DFT results

## KO$_3$PdY [Imm2]
DFT-PBEsol results
calculated E$_g$: 0.8 eV

## PtRu$_2$ [I4/mmm]
MACE-MPA-0 (machine-learned potential) results
remark: without LO-TO splitting
highest-frequency Γ mode without LO–TO splitting: 215 cm-1

## BiMnO$_4$Sr [C2]
PBE+U results
unit cell dimension a: 11.49 Å
length of lattice vector b: 5.801 Å
c: 7.190 Å
lattice parameter β (conventional cell): 118.6 °

## 2H-S$_2$Sn [P$\bar{3}$m1]
WC results
calculated E$_g$: 1.1 eV
experiment: band gap 2.28 eV (single crystal, p-type, halogen-free vapor transport, 5% excess sulfur)

## Mo$_2$S$_2$SeTe [P3m1], -1% uniaxial strain along [0001]
PBE+D3(BJ) results
calculated lowest direct band-gap energy E$_{dir}$: 0.520 eV

## CSi2 [Imma]
DFT-PBEsol results
average DOS within approximately ±0.2 eV of the Fermi level: 0.170 states/eV per atom

## tetragonal O$_3$SrTi, +2% uniaxial strain along [001], other dimensions held
DFT (r2SCAN) results
frequency of the lowest Γ-point optical mode (negative values denote imaginary frequencies): -196.9 cm-1

## Hf$_2$S$_3$Se [P3m1]
PBE+D3(BJ) results
calculated E$_g$: 0.5 eV

## rorisite (CaClF)
PET-OMat-S (machine-learned potential) results
frequency of the lowest Γ-point optical mode (negative values denote imaginary frequencies): 123.6 cm-1

## AuNa$_4$Tl$_3$ [P$\bar{4}$m2]
WC results
average DOS within approximately ±0.2 eV of the Fermi level: 0.378 states/eV per atom

## Mo$_2$ReTe$_8$Ti [Pmm2]
rVV10 results
density: 7.472 g cm⁻³
avg. NN distance r$_{NN}$: 2.759 Å
unit cell dimension a: 3.658 Å
length of lattice vector b: 13.89 Å
c: 6.327 Å
average distance from the Re site to its 6 nearest neighbors: 2.745 Å

## GeSiTi$_2$ [Pmmm], at 10 GPa
DFT-PBEsol results
longest center-to-vertex distance in the Ti coordination polyhedron: 2.798 Å
relative volume change: -6.544 %

## Ti3Ta2Nb2N7 [R3m], at 12 GPa
DFT-PBE results
relative volume change: -3.660 %

## N$_2$SiZn [P3m1], +2.4% biaxial strain in the (0001) plane
PET-OMAD-S (machine-learned potential) results
strain energy: 15.63 meV atom⁻¹
average in-plane stress (σ$_{xx}$ + σ$_{yy}$)/2 (tensile > 0): 9.765 GPa

## wurtzite AsGa
DFT-PBEsol results
V/N: 23 Å3/atom
experiment: AsGa (F-43m): volume 22.59 Å³/atom (diffraction)

## Fe13Ge3 [Pm-3m]
WC results
remark: doubtful: it includes the strain energy of another functional's geometry
E$_f$: -0.1 eV/atom